Simulation summary

NbMoSe₂Te₂ in P6̄m2, substitutional As impurity at the Te site, site fraction 1/8; PBE+D3(BJ); cell length a: 3.367 Å; lattice parameter c: 13.40 Å; average of the 3 shortest interatomic distances from the doping site: 2.614 Å; relative change in mean atomic volume: -1.618 %
orthorhombic LaInO3 in Pnma; PBE; cell length a: 6.011 Å; lattice parameter b: 8.347 Å; lattice parameter c: 5.770 Å [measured: a = 5.941, b = 8.219, c = 5.725 Å (orthorhombic perovskite, single crystal, Pnma setting, on the paper's own axes)]
GaAlAsSb in Pmm2, substitutional Si impurity at the As site, site fraction 1/8; r²SCAN; cell length a: 4.177 Å; lattice parameter b: 4.174 Å; lattice parameter c: 5.931 Å; average of the 4 shortest interatomic distances from the doping site: 2.440 Å; relative change in mean atomic volume: -0.167 %
HgZn₅S₃Se₃ in P3m1, substitutional Sb impurity at the S site (next to 3 Hg and 1 Zn), site fraction 1/9; PBE; cell length a: 4.016 Å; lattice parameter c: 20.08 Å; average of the 4 shortest interatomic distances from the doping site: 2.675 Å; relative change in mean atomic volume: 1.794 %